Calculated properties

[PBE] B27 TiSi (001) surface, 5.0 Å thin film: WF = 4.30 eV
[PBEsol] Cu6 Ni1, (001)-oriented film, t_film ≈ 8 Å, surface ∥ parent {311}_cubic, outermost Cu → Ru: average nearest-neighbor distance = 2.497 angstrom, thickness between the outermost atoms = 6.560 angstrom, substituent–host NN distance in the slab = 2.500 angstrom
[PBE] γ′-Cu3Al (100) surface, 6.4 Å thin film: WF = 4.78 eV
[vdW-DF-cx] rock-salt PbTe (001) surface (Fm-3m, cubic), 6.4 Å thin film: CBM depth below vacuum = 3.36 eV [measured: PbTe (Fm-3m): electron affinity = 4.7 eV]
[PBE+U] Cr1 Li2 O3 (001) surface (C2/c, monoclinic), 9.3 Å thin film: total magnetic moment per atom = 0.33 μB per atom
[LDA] Hf1 S1 Te1 (P3m1, trigonal), ultrathin sheet, layer count 1 (remark: doubtful): WF = 4.87 eV
[PBE0@PBE] ordered Sn0.5Si0.5O2 (110) surface (C2221, orthorhombic), 10.2 Å thin film: computed band-gap energy = 5.00 eV
[revPBE] Au1 Cu1 Hf4 (100) surface (C2/m, monoclinic), 17.2 Å thin film: WF = 3.21 eV
[PBE] Nb1 O4 Y1 (100) surface (P21, monoclinic), 10.4 Å thin film: VBM depth below vacuum = 6.78 eV
[PBE] wurtzite CdS (10-10) surface, 7.3 Å thin film: γ_surf = 0.31 J/m^2
[r2SCAN+D3(BJ)] ordered Sn0.25Ge1.75C (Cm, monoclinic), Al incorporated on the Ge sublattice (AlGe) (site 1 of 7), substituted fraction x = 1/21: DOS within ~0.4 eV of E_F = 0.080 states/eV per atom
[r2SCAN] ordered Ta0.5Nb0.5C (11-20) surface (P-6m2, hexagonal), 9.2 Å thin film: DOS within ~0.2 eV of E_F = 0.303 states/eV per atom
[PET-OMat-S (machine-learned potential)] MnP-type NiSi (Pnma, orthorhombic): atomic volume = 12.1 Å3/atom [measured: volume = 12.10 Å³/atom (diffraction)]
[PBE+D3(BJ)] Cd1 Mg1 O4 Zn2 (Cm, monoclinic): computed band-gap energy = 0.88 eV
[PBE] 2H-SiC (11-20) surface (P63mc, hexagonal), H-passivated thin film, t = 4.6 Å: surface energy referenced to the bulk and molecular H2 = -0.035 J/m^2
[PBEsol] Cd5 Hg1 Se1 Te5 (P1, triclinic): lattice parameter a = 4.555 angstrom, cell length b = 8.734 angstrom, c-axis length = 10.83 angstrom, calculated density = 6.136 g/cm³, average nearest-neighbor distance = 2.758 angstrom, average nearest-neighbor distance around Se (CN = 4) = 2.678 angstrom
[PBEsol] B4 Co4 Ni1 Pt3 (Amm2, orthorhombic) (remark: doubtful: the cell and its end members may not have kept one structure): energy relative to the composition-weighted average of CoNiB and CoPtB in their Fmmm forms = -31.19 meV atom⁻¹
[PBEsol] R8 Ge (R-3, rhombohedral): atomic volume = 20.6 Å3/atom [measured: Ge (Fd-3m): volume = 22.63 Å³/atom (diffraction)]
[PBE] löllingite-type RuAs2 (100) surface, 11.0 Å thin film: average nearest-neighbor distance = 2.420 angstrom, z_max − z_min of the slab's atomic positions = 10.11 angstrom, min. internuclear distance = 2.372 angstrom
[PBEsol] Au3 K2, (100)-oriented film, thickness ≈ 7 Å (remark: doubtful): DOS within ~0.2 eV of E_F = 0.358 states/eV per atom
[PET-OMAD-S (machine-learned potential)] In2Ga2AlP2As3 (Cm): VRH shear modulus G = 32.49 GPa, Young's modulus E in the Hill approximation = 83.55 GPa, highest Γ-point phonon frequency of the simulation cell = 395.5 1/cm, energy relative to the composition-weighted average of In4AlP2As3 and Ga4AlP2As3 in their Cm forms = 9.632 meV atom⁻¹, isotropic Poisson ratio (VRH) = 0.286, empirically estimated Vickers hardness = 4.906 GPa
[PBEsol] Ga3Bi3Al2O12 (R3): calculated density = 7.249 g/cm³, average nearest-neighbor distance = 1.960 angstrom, lattice parameter a = 5.148 angstrom, c-axis length = 32.40 angstrom, average nearest-neighbor distance around Bi (CN = 6) = 2.612 angstrom, average nearest-neighbor distance around Ga (CN = 6) = 2.018 angstrom
[PBEsol] ordered Sn0.1Ge0.9 (Cm, monoclinic), P incorporated on the Ge sublattice (PGe) (site 8 of 9), substituted fraction x = 1/27: lattice parameter a = 7.081 angstrom, cell length b = 4.095 angstrom, c-axis length = 16.74 angstrom, ⟨d_NN⟩ (dopant site, 4-fold coordination) = 2.436 angstrom, relative change in mean atomic volume = 0.049 %
[PBEsol] Cr2 N5 Ti3 (C2/m, monoclinic): lattice parameter a = 9.582 angstrom, cell length b = 2.963 angstrom, c-axis length = 7.195 angstrom, calculated density = 5.910 g/cm³, average nearest-neighbor distance = 2.047 angstrom, β (conventional cell) = 119.1 °
[PBEsol] Mo1 S1 Se1, Cl incorporated on the Se sublattice (ClSe) in a sheet, with 12.5% chlorine (remark: doubtful): cell spin magnetic moment = 0.333 μ_B, maximum spin magnetic moment on a single atom = 0.076 μ_B
[PET-OMAD-S (machine-learned potential)] In2CO (P-6m2): atomic volume = 15.4 Å3/atom
[MS2] C1 O4 Si1, (010)-oriented film, ~8 Å thick, indexed on the ordered crystal's axes: computed band-gap energy = 6.17 eV
[MACE-MPA-0+D3(BJ) (machine-learned potential)] In4Se3S (Cm), sheet, 1 layer: energy of cleavage = 0.29 J/m^2
[PBEsol] Pt2Si (I4/mmm), (100) surface, 5.9 Å film: γ_surf = 1.79 J/m^2
[PBE] Ga1 In5 N6 (P3m1, trigonal), neutral N vacancy (VN) (site 6 of 6), 36-atom host supercell: average outward breathing displacement of the defect's nearest neighbours = 0.078 angstrom, maximum host-atom displacement = 0.331 angstrom
[LDA] LiNiO2 (C2/m): DOS within ~0.2 eV of E_F = 0.432 states/eV per atom, ⟨v_F⟩ = 1.547 10⁵ m/s, spin polarisation of the electronic states near the Fermi level = 94.47 %, maximum spin magnetic moment on a single atom = 0.687 μ_B
[r2SCAN] ReCoB (Pnma), (100) surface, 8.3 Å film: WF = 5.34 eV